Cr4Sn (I4/m) | SCAN | calculated energy gap: 0.0 eV
NiMgSi(010) surface (Pnma), 11.9 Å thick film | MS-B86bl | calculated energy gap: 0.0 eV
Co₅Mn(110) surface (P4/mmm), 6.9 Å thick film | HSE06 | calculated energy gap: 0.0 eV
D022 TaNi3 (I4/mmm), (100) surface, 7.2 Å film | vdW-DF2 | calculated energy gap: 0.0 eV
In₃CuCo(112̄0) surface (P3m1), 6.6 Å thick film | HSE06 | calculated energy gap: 0.0 eV
AlSI (Pmn2₁) | HSE06+D3(BJ) | calculated energy gap: 2.1 eV
Zn₃NiY(010) surface (P2₁/m), 8.0 Å thick film | HSE06 | calculated energy gap: 0.0 eV
Mg4Ti2SiGeN8 (Pm) | r2SCAN | calculated energy gap: 3.0 eV
Ru₂MnAs(110) surface (Fm3̄m), 8.4 Å thick film | PBEsol+DMFT | calculated energy gap: 0.0 eV
tetragonal NbYO₄ (I4₁/a) | vdW-DF2 | calculated energy gap: 3.9 eV; vs lab value: NbYO4 (C2/c): optical gap = 4.4 eV (at an unstated temperature, from Tauc plots of transmittance, on a single crystal)
BiSrK, (101̄0) thin film, roughly 10 Å in thickness, outermost Bi sites occupied by P | PBEsol | calculated energy gap: 0.0 eV
Mg2CdZn2Se5 (Imm2), (100) surface, 4.1 Å film | HISS | calculated energy gap: 3.9 eV